MACE-MPA-0 (machine-learned potential) run on Sr₂Bi₂O₂Se₃ (space group No. 12) finished: E_f = -1.60 eV per atom
DFT-HSE06 run on Cu2InAlO4 (space group P2/m), -0.5% biaxial strain in the (100) plane finished: computed electronic band gap = 2.10 eV
DFT-r2SCAN run on VPd₃ (space group No. 194), (0001) biaxial strain, ε = -0.75% finished: cell volume per atom = 14.3 Å3/atom; vs measured: unstrained VPd3 (I4/mmm): volume 14.34 Å³/atom (diffraction)
DFT-PBEsol run on MnFe₆Co (space group No. 123), -0.75% [001] uniaxial strain finished: mean strain normal to the load axis = 0.269 %
DFT-r2SCAN run on Y₂Al₃ (space group No. 63) finished: E_f = -0.52 eV per atom
RPA@PBEsol run on CrFe₂Rh (space group No. 119) (remark: doubtful: it includes the strain energy of another functional's geometry) finished: E_f = 0.01 eV per atom
DFT-PBEsol run on D022 VPt₃ (space group No. 139), (001) biaxial strain, ε = -2.4% finished: cell length a = 3.747 Å, c-axis length = 8.021 Å, crystallographic density D_x = 18.76 g/cm³, avg. NN distance r_NN = 2.650 Å, distance from platinum to the closest atom in its first coordination shell = 2.650 Å, longest Pt bond length in the first coordination shell = 2.744 Å; vs measured: unstrained VPt3 (I4/mmm): a = 3.861, c = 7.824 Å (diffraction)
vdW-DF-C09 run on Rh₅PtAl₆ (space group No. 65) finished: density of states N(E) averaged over approximately E_F ± 0.4 eV = 0.318 states/eV per atom
DFT-r2SCAN run on Rh3PtCu4 (space group P2/m), at 12 GPa finished: computed electronic band gap = 0.00 eV
BLYP run on Ca₂Ir₄ZnGe₃ (space group No. 115) finished: density of states N(E) averaged over approximately E_F ± 0.2 eV = 0.350 states/eV per atom
MACE-MPA-0 (machine-learned potential) run on Ca₄Zn₂N₂BiSb (space group No. 123) (remark: without LO-TO splitting) finished: highest optical phonon frequency at Γ = 508 1/cm
DFT-HSE06 run on PoCl2 (space group Fm-3m) finished: E_f = 0.11 eV per atom
EAM (force field) run on Co₂Pt₂Ni₃ (space group No. 8) (remark: without LO-TO splitting) finished: highest optical phonon frequency at Γ = 265 1/cm
rSCAN run on NaBrF₂ (space group No. 166), (0001) biaxial strain, ε = -3.6% finished: computed electronic band gap = 1.50 eV
DFT (LDA) run on δ-GaSe (space group No. 186), sheared by +1.5% between the [11̄00] and [112̄0] axes finished: computed minimum vertical band gap = 0.720 eV; vs measured: GaSe (P63mc): band gap 3.5 eV (film, 1 layer, 77 K, scanning tunnelling spectroscopy)
DFT-PBEsol run on Ba₂Si₃O₈ (space group No. 4), +1.5% biaxial strain in (001), no Poisson relaxation finished: strain energy per atom = 2.712 meV per atom, average of the two in-plane principal stresses (tension taken as positive) = 1.780 GPa
DFT (LDA) run on cubic perovskite AgZnF₃ finished: computed electronic band gap = 1.23 eV
PET-OMat-S (machine-learned potential) run on Ti₂W₃Sn (space group No. 65) (remark: without LO-TO splitting) finished: highest optical phonon frequency at Γ = 265 1/cm
DFT-r2SCAN run on TiAlCu₃ (space group No. 160), R3m atomic arrangement with 50% mixed pairs finished: density of states N(E) averaged over approximately E_F ± 0.4 eV = 0.439 states/eV per atom
DFT-PBEsol run on HfTiGe (space group No. 129), cell parameters taken from HfTiSi finished: computed electronic band gap = 0.00 eV
DFT-r2SCAN run on Fe5Co3NiPd (space group Cm) finished: computed electronic band gap = 0.00 eV
DFT-HSE06 run on TiCrAs₂ (space group No. 26), cell parameters taken from TiMoAs₂ finished: computed electronic band gap = 0.00 eV
DFT-PBEsol run on RbCrSnSe4 (space group P1), P1 order with 67% unlike pairs finished: E_f = -0.66 eV per atom
DFT-r2SCAN run on Sr₂Ru₂CP₂ (space group No. 12) finished: density of states N(E) averaged over approximately E_F ± 0.2 eV = 0.479 states/eV per atom
vdW-DF-cx run on C6H6N2O5 (space group P21/c), at 4 GPa finished: computed electronic band gap = 2.34 eV
rSCAN run on Pb₃SnS₃Se (space group No. 160) finished: orientationally averaged effective hole mass (harmonic average) = 0.110 m₀
DFT-PBEsol run on NbTa₂W₈ (space group No. 12) finished: cell volume per atom = 16.1 Å3/atom
DFT-r2SCAN run on ZrTeSe (space group P-3m1) finished: density of states N(E) averaged over approximately E_F ± 0.4 eV = 0.236 states/eV per atom
MACE-MPA-0 (machine-learned potential) run on NaBiTa₂O₆ (space group No. 225) finished: minimum optical phonon frequency ω_min at the Γ point (imaginary modes negative) = -93.00 1/cm
SOGGA run on Pt2NiSi3 (space group R3m) finished: computed electronic band gap = 0.00 eV
rVV10 run on C₁₆H₁₄IN₃S₂ (space group No. 1), external pressure of 6 GPa finished: electron effective mass = 2.21 m₀
vdW-DF-C09 run on FeCo₃Ni₄ (space group No. 71), (100) biaxial strain, ε = +1.6% finished: magnetization M = 1.26 μ_B/atom